Calculated properties

Ba4N2HCl (P-3m1) by r2SCAN+rVV10 -> net magnetization 0.00 Bohr magnetons per atom
NaB6 (Pm-3m) by PBEsol, fully quasi-harmonic -> full-QHA αV/3 at 300 K (PBEsol) 5.1 ×10⁻⁶ K⁻¹
La2H3 (P-3m1) by r2SCAN+rVV10 -> ħω_p (largest principal component) 3.17 eV, difference between the maximum and minimum plasma frequencies 0.40 eV
chalcopyrite MnGeAs2 by DFT (r2SCAN) -> mass per unit volume 4.91 g/cm³, energy relative to competing phases 62 meV atom⁻¹, cohesive energy 3.40 eV per atom
AlGeTe3 (R-3), temperature: 300, doping: 19 by r2SCAN with spin-orbit coupling -> conductivity mass of electrons (n = 10¹⁹ cm⁻³, T = 300 K) 0.38 m0, n-type PF_max (300 K, τ = 10 fs) 15.4 μW/(cm K²), maximum n-type power factor along the best axis at 300 K (τ = 10 fs) 22.1 μW/(cm K²), m*_cond (10¹⁹ holes/cm³, 300 K) 0.38 m0, power factor S²σ at optimal hole doping at 300 K for a relaxation time of 10 fs 13.4 μW/(cm K²), maximum p-type power factor along the best axis at 300 K (τ = 10 fs) 17.5 μW/(cm K²)
SnAlSr (P3m1) by DFT (r2SCAN) -> width of the spectral range with hyperbolic behavior 0.00 eV, chroma in the L*a*b* color space 10, lightness L* 73, a* -5, CIE b* 8, smallest principal value of ħω_p 3.15 eV
AgLiSO4 (I-4) by r2SCAN+rVV10 -> mass per unit volume 4.12 g/cm³, energy relative to competing phases 23 meV atom⁻¹, cohesive energy 4.27 eV per atom
InNb2TaC2 (P63/mmc) by r2SCAN, from the Fermi surface -> average plasma frequency 2.27 eV
HfCaBr6 (P-31m) by hybrid DFT (HSE06) -> calculated energy gap 3.77 eV
Cd3Zn2P2O8 (P21/c) by hybrid DFT (HSE06) -> calculated lowest direct bandgap 2.26 eV
YIrC (P4/mmm) by r2SCAN+rVV10 -> V/N 16.5 Å³/atom
RhMgSb (F-43m) by DFT (r2SCAN) -> r2SCAN square-wire resistivity ρ (w = 8 nm, T = 300 K) 24.8 uOhm cm
Ni2CaP4 (I4/mmm) by DFT (r2SCAN) -> net magnetization 0.00 Bohr magnetons per atom
GaSeBr (Pmn21) by derived from a calculation of effective masses (r2SCAN on HSE06+D3's structure, without spin-orbit coupling) -> r2SCAN-calculated average conduction-band effective mass parallel to the layers 0.27 m0
InLiS2 (P-4m2) by DD-r2SCANH with spin-orbit coupling -> calculated energy gap 3.78 eV; vs expt.: InLiS2 (orthorhombic, Pna21): band gap 3.57 eV
PdGa2Br8 (C2/m) by r2SCAN+rVV10 -> V/N 31.0 Å³/atom; vs expt.: volume 33.46 Å³/atom (diffraction)
Ca3O2 (P-3m1) by r2SCAN+rVV10 -> width of the spectral range with hyperbolic behavior 0.16 eV, chroma in the L*a*b* color space 27, lightness L* 48, a* 22, CIE b* 15, flat-surface absorptance averaged over the solar spectrum 68 %
FeTlOF2 (P4/mmm) by DFT (r2SCAN) -> minimum splitting between the top two valence bands near the VBM 0.00 eV
AgCs (Pm-3m) by DFT (r2SCAN) -> mass per unit volume 4.58 g/cm³, cohesive energy 1.67 eV per atom, N(EF) 0.025 per eV per atom
hexagonal Na3Sb (P63/mmc) by hybrid DFT (HSE06) -> calculated energy gap 1.00 eV; vs expt.: band gap 1.1 eV (hexagonal, n-type photocathode)
CaRa2Br6 (P-62m) by r2SCAN+rVV10 (remark: without LO-TO splitting) -> ω_max(Γ) 150 cm-1
NiK2P2 (Cmcm) by r2SCAN+rVV10 -> energy relative to competing phases -32 meV atom⁻¹
PdTi6I (Pm-3) by DFT (PBE) -> mass per unit volume 6.36 g/cm³, energy relative to competing phases 182 meV atom⁻¹, cohesive energy 4.72 eV per atom, N(EF) 0.98 per eV per atom
EuCl9 (R-3) by r2SCAN+rVV10 -> mass per unit volume 2.75 g/cm³, energy relative to competing phases 134 meV atom⁻¹, cohesive energy 2.37 eV per atom